Nd2Te5 (Cmcm): calculated and measured properties

Volume: measured: 30.62 Å³/atom (diffraction) | calculated: r2SCAN+rVV10 31.05 Å³/atom; r2SCAN+D4 31.26 Å³/atom